Simulation summary

Formula	Symmetry	Case	Functional	Volume [Å³ per atom]	experiment
SnAuLi2	F-43m	4.5 GPa	PBEsol+D3(BJ)	15.1	SnAuLi2 (F-43m) at ambient pressure: volume = 16.68 Å³/atom (diffraction)
GeSi5C5Sn	P3m1	-	GGA-PBEsol	12.6	-
ordered Hg0.5Zn0.5S	P3m1	biaxially strained by +1.6% in the (0001) plane	LDA	22.0	-
V4SrBa3O12	Pmmm	-	PBE+U	12.5	-
zinc-blende gallium phosphide	-	biaxially strained by +2.4% in the (001) plane	RPBE+D3	21.6	unstrained GaP (F-43m): volume = 20.24 Å³/atom (diffraction)
SnAg3	I4/mmm	-	GGA-PBEsol	18.2	SnAg3 (Pmmn): volume = 18.49 Å³/atom (diffraction)
Ca2TiPbO6	P4/mmm	-	SevenNet-0 (machine-learned potential)	13.5	-
GaSc3O6	R3	-	MACE-MPA-0 (machine-learned potential)	11.5	-
ordered FeS0.25Te0.75	Amm2	-	PBE+D3(BJ)	19.3	-
Al3In3P4As2	Cm	biaxially strained by -0.8% in the (010) plane	GGA-PBEsol	23.4	-
ReMoS4	P-6m2	1.5 GPa	PBE+D3(BJ)	16.5	-
A-type gadolinium oxide	-	uniaxial strain ε = -1.5% along [1-100]	GGA-PBEsol	13.8	unstrained Gd2O3 (Ia-3): volume = 15.70 Å³/atom (diffraction)
ThCr2Si2-type LaCo2P2	I4/mmm	no spin	GGA-PBE	16.1	-
MoW3S5Se3	Pm	4 GPa	GFN1-xTB (tight binding)	16.8	-
thallium chloride	Pm-3m	-	GGA-PBE	29.5	volume = 29.68 Å³/atom (diffraction)
In2BSbAs2	Imm2	-	PET-OMAD-S (machine-learned potential)	24.2	-
W3NbS6Se2	P3m1	-	PBE+D3(BJ)	18.2	-
cubic nickel diarsenide	-	-	LDA	15.1	volume = 16.01 Å³/atom (diffraction)
cadmium	I4/mmm	-	rev-vdW-DF2	22.5	Cd (P63/mmc): volume = 21.59 Å³/atom (diffraction)
TaAlK4Cl12	R-3m	biaxially strained by +0.8% in the (10-10) plane	GGA-PBEsol	26.7	-
L12 FePd3	-	-	revPBE	15.0	-
W3TaTi2	P3m1	-	r²SCAN	16.4	-
HfTiO4	Pc	-0.5% biaxial strain in the (010) plane	PET-OMat-S (machine-learned potential)	10.9	-
AlGaCu2O4	C2/m	-	GGA-PBE	10.9	-